{"formula": "tetragonal magnesium zinc sulfide MgZn2S3", "sg": "I-4m2", "case": "under 3 GPa", "xc": "DFT (r2SCAN)", "volume [Å³ per atom]": 20}
{"formula": "Y2Fe2CSi2", "sg": "C2/m", "case": "at 6 GPa", "xc": "DFT (PBEsol)", "volume [Å³ per atom]": 14}
{"formula": "TlHSe", "sg": "Pm", "xc": "r²SCAN+rVV10", "volume [Å³ per atom]": 23}
{"formula": "cubic BTaO4", "sg": "F-43m", "xc": "MACE-MPA-0 (machine-learned potential)", "volume [Å³ per atom]": 19, "experiment": "BTaO4 (I41/amd): volume = 8.82 Å³/atom (diffraction)"}